Pd<sub>6</sub>GeSi<sub>2</sub> (P-6); DFT-PBE; mean atomic volume 14.8 Å³ per atom
Pb<sub>2</sub>SnS<sub>2</sub>Te (Immm), (001) biaxial strain, ε = -4.5%; PET-OMat-S (machine-learned potential); mean atomic volume 27.4 Å³ per atom
ordered Al<sub>0.25</sub>Ga<sub>0.75</sub>As (Cm), Cm atomic arrangement with 46% mixed pairs; PBE+D3(BJ) (remark: doubtful: it includes the strain energy of another functional's geometry); formation energy from the elements -0.31 eV/atom
ordered IrNiGe<sub>0.5</sub>Si<sub>0.5</sub> (P-6m2); MACE-MPA-0 (machine-learned potential); bulk modulus B<sub>0</sub> 263 GPa
epsilon-InSe; PET-OMat-S+D3(BJ) (machine-learned potential); Voigt–Reuss–Hill shear modulus 14.95 GPa; E<sub>Hill</sub> 38.30 GPa; c<sub>11</sub> 62.91 GPa; c<sub>12</sub> 23.50 GPa; c<sub>13</sub> 14.44 GPa; c<sub>33</sub> 40.97 GPa
AgSi<sub>3</sub> (P6<sub>3</sub>/mmc); DFT-PBEsol (remark: doubtful); density of states within about 0.2 eV of the Fermi energy 0.366 states/eV per atom
ordered AlAs<sub>0.5</sub>Sb<sub>0.5</sub> (R3m); PET-OMat-S (machine-learned potential) (remark: without LO-TO splitting); highest optical phonon frequency at Γ 349 cm^-1
γ-Ge<sub>3</sub>N<sub>4</sub> (Fd-3m), (001) biaxial strain, ε = -0.75%; DFT-r2SCAN; E<sub>strained</sub> − E<sub>unstrained</sub> 1.533 meV atom⁻¹; half-trace of the in-plane stress tensor (compression negative) -3.356 GPa
Cs<sub>2</sub>PbSnBr<sub>6</sub> (P4/m), at 4 GPa; HSEsol; computed lowest direct bandgap 0.687 eV
PbGe7 (P3m1), +2% uniaxial strain along [0001]; DFT-PBE; mean lateral strain ε<sub>lat</sub> -0.345 %
Hf2CN (P4/mmm), -2.4% biaxial strain in the (001) plane, other dimensions held; revTPSS; computed electronic band gap 0.00 eV
ordered HgS<sub>0.125</sub>Te<sub>0.875</sub> (Pmmm), lattice parameters set to Sn<sub>8</sub>STe<sub>7</sub> values; optB88-vdW; density of states within about 0.4 eV of the Fermi energy 0.572 states/eV per atom
Sb<sub>2</sub>FeGaO<sub>6</sub> (R3), -3% biaxial (0001) strain at constant perpendicular cell length; DFT-PBEsol; magnetic moment per atom 0.50 Bohr magnetons per atom
trigonal Te (P3121); DFT-r2SCAN; c<sub>33</sub> 61.14 GPa; c<sub>44</sub> 24.13 GPa; ν<sub>H</sub> 0.217; longitudinal acoustic velocity (polycrystalline average) 2.309 km/s; transverse sound velocity v<sub>t</sub> of the polycrystalline aggregate 1.389 km/s; θ<sub>D</sub> from the mean sound velocity 138.5 K [experiment: C33 70.8 GPa (single crystal), C44 30.94 GPa (single crystal), Poisson's ratio 0.33 (hexagonal), longitudinal speed of sound 2610 m/s (hexagonal, 293 K), transverse speed of sound 1.41 km/s (polycrystal, 98% dense, ultrasonic pulse-echo), Debye temperature 153 K (trigonal)]
ZrTiN (Cmmm), uniaxial [010] strain of -1%; DFT-PBE; mean atomic volume 14.2 Å³ per atom
FeOsBi<sub>2</sub>I<sub>2</sub> (P2/m), +3% biaxial (100) strain at constant perpendicular cell length; DFT-PBEsol; average distance from each atom to its closest neighbor 2.663 Å; shortest center-to-vertex distance in the Fe coordination polyhedron 2.597 Å; distance from Fe to its farthest first-shell neighbor 2.774 Å
NiTi2S2Se2 (C2/m); DFT-PBEsol; mean distance d<sub>avg</sub> of the 6 nearest atoms from the Ni site 2.384 Å
La<sub>2</sub>ZnZrO<sub>6</sub> (R-3); MACE-MPA-0 (machine-learned potential); formation energy from the elements -3.13 eV/atom
ordered Sn<sub>0.5</sub>Ge<sub>0.5</sub>O<sub>2</sub> (I-4m2), uniaxial [001] strain of +2.4%; rigid-ion Morse (force field); mean atomic volume 11.8 Å³ per atom
Co<sub>2</sub>FeAl (Fm-3m); WC (remark: doubtful); density of states within about 0.2 eV of the Fermi energy 0.273 states/eV per atom; spin polarization P close to the Fermi level 58.23 %
ordered Sn<sub>0.75</sub>Ge<sub>0.25</sub>O<sub>2</sub> (I-42m); MACE-MPA-0 (machine-learned potential); formation energy from the elements -1.68 eV/atom
ScTiCN (R3m); PET-MAD-S 1.6 (machine-learned potential); c<sub>44</sub> 171.6 GPa
Ni4TiSiO8 (F-43m); DFT-PBEsol; largest single-site spin moment (m<sub>max</sub>) 1.514 μB
PbHgS<sub>2</sub> (R-3m); DFT (LDA); formation energy from the elements -0.45 eV/atom
KCo<sub>2</sub>As<sub>2</sub> (I4/mmm); DFT-r2SCAN; D<sub>calc</sub> 5.322 g/cm³; average distance from each atom to its closest neighbor 2.505 Å; lattice parameter a 3.742 Å; unit-cell parameter c 13.67 Å; mean distance d<sub>avg</sub> of the 20 nearest atoms from the K site 3.659 Å [experiment: a = 3.81, c = 13.563 Å (ThCr2Si2-type tetragonal, 295 K, powder x-ray diffraction)]
AlCu (P-6m2); DFT-PBEsol; formation energy from the elements -0.13 eV/atom [experiment: AlCu (η2, C2/m): formation enthalpy -39.9 kJ/mol, or -0.207 eV/atom]
ordered W<sub>0.5</sub>Mo<sub>0.5</sub>S<sub>2</sub> (R3m); LAK; computed electronic band gap 0.97 eV [experiment: W0.5Mo0.5S2 (R3m): band gap 2.2 eV (nanostructure, 1 layer, 295 K, scanning tunnelling spectroscopy)]
CaZn<sub>3</sub>Te<sub>4</sub> (Amm2); DFT-PBE; D<sub>calc</sub> 4.454 g/cm³; average distance from each atom to its closest neighbor 2.718 Å; lattice parameter a 4.493 Å; unit cell dimension b 10.96 Å; unit-cell parameter c 11.30 Å; mean distance d<sub>avg</sub> of the 4 nearest atoms from the Te site 2.791 Å
ordered Ga<sub>0.5</sub>Al<sub>0.5</sub>As<sub>0.5</sub>Sb<sub>0.5</sub> (R3m), (0001) biaxial strain, ε = +1.6%; DFT (LDA); mean atomic volume 25.8 Å³ per atom
LiCuCl<sub>2</sub> (R-3m), at 9 GPa; DFT-PBEsol; mean atomic volume 14.2 Å³ per atom
sapphire (Al<sub>2</sub>O<sub>3</sub>), (0001) biaxial strain, ε = -2.4%; SevenNet-0 (machine-learned potential); mean atomic volume 8.5 Å³ per atom [experiment: unstrained Al2O3 (R-3c): volume 8.53 Å³/atom (diffraction)]
Ta2W3CN4 (Amm2), +1% uniaxial strain along [001], other dimensions held; DFT-PBEsol; average distance from each atom to its closest neighbor 2.198 Å; shortest center-to-vertex distance in the C coordination polyhedron 2.198 Å; distance from C to its farthest first-shell neighbor 2.235 Å